{"formula": "GaTaC2", "sg": "P63mc", "xc": "SevenNet-l3i5 (machine-learned potential)", "average volume per atom [Å³/atom]": 13}
{"formula": "LaFe3B4O12", "sg": "R32", "case": "+1.5% biaxial strain in the (0001) plane", "xc": "PET-OMat-S (machine-learned potential)", "remark": "not the ground state", "average volume per atom [Å³/atom]": 11, "experiment": "unstrained LaFe3B4O12 (R32): volume = 10.09 Å³/atom (diffraction)"}
{"formula": "perovskite SrVO3", "xc": "SevenNet-0 (machine-learned potential)", "average volume per atom [Å³/atom]": 12, "experiment": "volume = 11.32 Å³/atom (diffraction)"}
{"formula": "ordered Sc0.5In0.5N", "sg": "P3m1", "xc": "optB88-vdW", "average volume per atom [Å³/atom]": 15}
{"formula": "TaAl2", "sg": "P6222", "case": "at 12 GPa", "xc": "MACE-MPA-0 (machine-learned potential)", "average volume per atom [Å³/atom]": 15}
{"formula": "B2 TiZn", "sg": "Pm-3m", "xc": "AM05", "average volume per atom [Å³/atom]": 15}
{"formula": "B2NP", "sg": "Pmm2", "case": "at 1.5 GPa", "xc": "rev-vdW-DF2", "average volume per atom [Å³/atom]": 12}
{"formula": "Mn2AuZn", "sg": "P4/mmm", "xc": "GGA-PBE", "remark": "not the ground state", "average volume per atom [Å³/atom]": 15}
{"formula": "Mg2TiSiO6", "sg": "Cm", "xc": "SevenNet-l3i5 (machine-learned potential)", "average volume per atom [Å³/atom]": 11}
{"formula": "NaFeO2", "sg": "C2/m", "xc": "MACE-MPA-0 (machine-learned potential)", "average volume per atom [Å³/atom]": 11, "experiment": "NaFeO2 (Pna21): volume = 13.60 Å³/atom (diffraction)"}
{"formula": "Si5C", "sg": "I-4m2", "case": "under uniaxial strain of +2% in the [001] direction", "xc": "Tersoff (force field)", "remark": "doubtful: it relaxed to a cell whose proportions differ from the given one's by over 8%", "average volume per atom [Å³/atom]": 16}
{"formula": "Ni2AgCuAl2", "sg": "Amm2", "case": "ε_biax = +1.2% in the (001) plane", "xc": "PET-MAD-S 1.6 (machine-learned potential)", "average volume per atom [Å³/atom]": 15}